Computed values

(111) CsCl-type ScPd surface; DFT-r2SCAN; vacuum work function: 3.42 eV
KZn8GaAl10S24 (P1); DFT-HSE06; magnetic moment per atom: 0.00 μB per atom
Ba6Sc2HfNbO12Br2 (P4mm); r2SCAN+rVV10; bulk modulus B: 84 GPa
Ir2Ga (Pmma), neutral Ir vacancy, Ir-rich; DFT-r2SCAN; formation energy E_f: 0.80 eV
CuAu-ordered copper indium sulfide; DFT-r2SCAN; enthalpy of formation: -0.64 eV atom⁻¹ [lab value: CuInS2 (I-42d): formation enthalpy -221.7 kJ/mol]
tetragonal Zn2PtO4 (P4_122); DFT-HSE06; calculated E_g^dir: 3.53 eV
Ni3InSnS2 (C2/m); DFT-r2SCAN; ρ: 6.67 g cm⁻³; decomposition energy ΔE_d (compound minus competing phases): 75 meV/atom; cohesive energy: 4.02 eV atom⁻¹; density of states at the Fermi level: 0.50 per eV per atom
Hf2Ta4Rh5Ir2Sb7 (C2); MS2; V/N: 20.4 A^3/atom